First-principles data

compound; symmetry; case; method; remark; result; experiment
V2CdCl6; C2/m; sheet, 1 layer; HISS; not the ground state; maximum atom-resolved spin moment 2.666 μ_B; -
(0 1 0)-oriented HgZn2SSe2 surface; #44; film thickness 8.1 Å; DFT-HSE06; -; IP 5.9 eV; -
Cu2GaAl3; #115; -; DFT-r2SCAN; -; D(E) averaged from about 0.4 eV below to about 0.4 eV above EF 0.266 states/eV per atom; -
Cd4ZnSTe4; R3m; -; Stillinger-Weber (force field); -; lowest optical phonon frequency at Γ (imaginary shown as negative) 31.41 cm-1; -
Mo2OsTe4; #2; -; DFT-PBEsol; doubtful: the gap is so narrow that the bands may be inverted; CBM effective mass 0.64 m_0; -
Y2Hf2N3; C2/m; (010) surface, 8.4 Å film; HISS; -; WF 2.9 eV; -
Pt2Te3; #167; neutral tellurium self-interstitial (Te_{i}), 30-atom cell, Te-rich growth conditions; DFT-HSE06; doubtful: it includes the strain energy of another functional's geometry; defect formation enthalpy ΔHf 2.3 eV; -
(1 0 0)-oriented In4AlP2Sb3 surface; #5; film thickness 19.5 Å; DFT-PBEsol; -; specific surface energy 0.7 J/m²; -
CdAs2 (cadmium diarsenide); #33; (1 0 0) face, film thickness 10.3 Å; DFT (LDA); doubtful: it includes the strain energy of another functional's geometry; specific surface energy 0.4 J/m²; -
InSe; Pmmn; Pb substituting for In (6-fold site), 1 in 12; PET-OMat-S (machine-learned potential); -; energy of substitution -0.1 eV; -
LaPdZnGe2; #119; neutral lanthanum on the palladium site (LaPd), 25-atom cell, chemical potentials of the pure elements; DFT-PBEsol; -; defect formation enthalpy ΔHf 3.2 eV; -
(1 0 0)-oriented V2MoB4 surface; #71; film thickness 6.0 Å; HSE12s; -; D(E) averaged from about 0.2 eV below to about 0.2 eV above EF 0.333 states/eV per atom; -
SrLa2Ag; #99; neutral lanthanum vacancy (VLa) (next to 4 Ag, 8 La and 1 Sr), 32-atom cell, chemical potentials of the pure elements; DFT-PBEsol; -; defect formation enthalpy ΔHf 1.3 eV; -
YbPdTl; #157; indium on the thallium site (InTl), 1 of 9 replaced; DFT-PBEsol; -; D(E) averaged from about 0.4 eV below to about 0.4 eV above EF 3.850 states/eV per atom; -
ScPdNi4; #216; yttrium on the scandium site (YSc), 1 of 4 replaced; DFT-r2SCAN; -; "lattice parameter a 6.746 Å; average distance from the dopant site to its 16 nearest neighbors 2.862 Å; relative change in volume per atom 1.803 %"; -
WPt2Ni2; #12; neutral interstitial hydrogen atom (H_{i}), cell size N_atoms = 30; r2SCAN+rVV10; -; D(E) averaged from about 0.4 eV below to about 0.4 eV above EF 0.737 states/eV per atom; -
Ag2TeS; #1; platinum on the silver site (PtAg) (site 3 of 4), 1 of 16 replaced; DFT-HSE06; doubtful: it includes the strain energy of another functional's geometry; energy of substitution -0.1 eV; -
reidite (ZrSiO4); I41/a; -; M06-SX; -; "theoretical widest band gap in the vicinity of the Fermi level 6.671 eV; theoretical HOMO-LUMO energy gap ΔEHL 6.671 eV"; ZrSiO4 (I41/amd): band gap 7.1 eV (estimate from synchrotron-excited luminescence spectra)
Co3Zn; R-3m; (11-20) surface, 6.3 Å film; DFT-PBEsol; -; "mean nearest-neighbour distance 2.371 Å; z_max − z_min of the slab's atomic positions 5.335 Å; minimum distance between any two atoms 2.320 Å"; -
AgCdHgBSe4; I-4; -; r2SCANh; -; theoretical energy band gap 0.9 eV; -
TaWIr3Co3; #38; -; DFT-PBEsol; -; magnetization M 0.0 μB/atom; -
Hf3PtSe8; #12; two-dimensional structure, number of layers: 1; DFT (LDA); -; electron affinity 5.0 eV; -
NbPtCu; P-6m2; -; r2SCAN+SOC; doubtful: it includes the strain energy of another functional's geometry; heat of formation -0.4 eV/atom; -
Ir2Ni; #62; -; HISS; -; theoretical energy band gap 0.0 eV; -